CaPb3Cu4As4F4 (space group I4mm, No. 107); r2SCAN meta-GGA; formation energy from the elements: -1.18 eV/atom
RbBaBr3 (space group Pmmn, No. 59); r2SCAN+rVV10; formation energy from the elements: -2.47 eV/atom
Si2Se (space group Cmcm, No. 63), sheet, layer count 1; PET-MAD-S 1.6 (machine-learned potential) (remark: doubtful: it includes the strain energy of another functional's geometry); formation energy from the elements: -0.19 eV/atom
Zr3VMo2Ge4 (space group Amm2); TM; formation energy from the elements: -0.65 eV/atom
orthorhombic PtSi (space group Pnma, No. 62); HSE06 hybrid DFT; formation energy from the elements: -0.80 eV/atom [expt.: formation enthalpy = -120 kJ/mol, or -0.62 eV/atom (298.15 K)]
HfMoGe (space group Pnma, No. 62); rMS-RPBEl (remark: doubtful: it includes the strain energy of another functional's geometry); formation energy from the elements: -0.60 eV/atom
IrNi3CuAl5 (space group P4mm, No. 99); DFT-LDA (remark: doubtful: it includes the strain energy of another functional's geometry); formation energy from the elements: -0.67 eV/atom
Lu2S2Te (space group Immm); r2SCAN+D3(BJ)-ATM+SOC (remark: doubtful: it includes the strain energy of another functional's geometry); formation energy from the elements: -2.12 eV/atom
BeHg4Te5 (space group I-4, No. 82); DFT (PBEsol); formation energy from the elements: -0.17 eV/atom
Pt4NiAl5 (space group Cmmm, No. 65); r2SCAN meta-GGA; formation energy from the elements: -0.92 eV/atom
Cu4As (space group I4/m); PET-MAD-S 1.6 (machine-learned potential); formation energy from the elements: 0.06 eV/atom
LaPdSn2 (space group Cmcm, No. 63); rMS-RPBEl (remark: doubtful: it includes the strain energy of another functional's geometry); formation energy from the elements: -0.88 eV/atom
Sc6RuTe2 (space group P-62m, No. 189); PET-OMAD-S (machine-learned potential); formation energy from the elements: -0.77 eV/atom
MgIrP (space group Pnma, No. 62); DFT-LDA (remark: doubtful: it includes the strain energy of another functional's geometry); formation energy from the elements: -0.66 eV/atom
LaSc2Ga2 (space group I4/mmm, No. 139); r2SCAN+SOC; formation energy from the elements: -0.59 eV/atom
Sn2WMo2S10 (space group Cm, No. 8), sheet, layer count 1; DFT-LDA (remark: doubtful: it includes the strain energy of another functional's geometry); formation energy from the elements: -0.61 eV/atom
Zn2SnGeP4 (space group I-4); r2SCAN meta-GGA; formation energy from the elements: -0.29 eV/atom
BeZnCuGaSe4 (space group I-4); HSE06 hybrid DFT; formation energy from the elements: -0.76 eV/atom
Ta2V3Sn (space group P63/mmc); rev-vdW-DF2 (remark: doubtful: it includes the strain energy of another functional's geometry); formation energy from the elements: 0.03 eV/atom
Ni2PtAuBi6 (space group Pm, No. 6); HSE06 hybrid DFT; formation energy from the elements: -0.10 eV/atom
K2SBr6 (space group Fm-3m); DFT (PBEsol); formation energy from the elements: -0.96 eV/atom
Zr2Sn (space group P63/mmc); DFT-LDA (remark: doubtful: it includes the strain energy of another functional's geometry); formation energy from the elements: -0.53 eV/atom
TaWB (space group P4/mbm, No. 127); DFT (PBEsol); formation energy from the elements: -0.48 eV/atom
Zr4TiZn (space group P4/mmm, No. 123); SG4 (remark: doubtful: it includes the strain energy of another functional's geometry); formation energy from the elements: -0.05 eV/atom
InCrS3 (space group Cmc21, No. 36); r2SCAN+rVV10; formation energy from the elements: -0.91 eV/atom
ZrRhAs (space group Pnma, No. 62); DFT (PBEsol); formation energy from the elements: -1.14 eV/atom
MgYRh (space group Pnma); HSE06 hybrid DFT (remark: doubtful: it includes the strain energy of another functional's geometry); formation energy from the elements: -0.77 eV/atom
NaLiPb2S3 (space group Cm); HSE06 hybrid DFT; formation energy from the elements: -0.86 eV/atom
Pt4Cu3 (space group I4/mmm); TM (remark: doubtful: it includes the strain energy of another functional's geometry); formation energy from the elements: -0.08 eV/atom
ZrBr2 (space group R-3, No. 148); r2SCAN+D3(BJ); formation energy from the elements: -1.62 eV/atom [expt.: ZrBr2 (phase not stated): formation enthalpy = -404.6 kJ/mol]
MgY3N (space group R-3c, No. 167); HSE06 hybrid DFT (remark: doubtful: it includes the strain energy of another functional's geometry); formation energy from the elements: -0.80 eV/atom
SrSn2Ge2 (space group P-3m1, No. 164); PBEsol+D3(BJ) (remark: doubtful: it includes the strain energy of another functional's geometry); formation energy from the elements: -0.33 eV/atom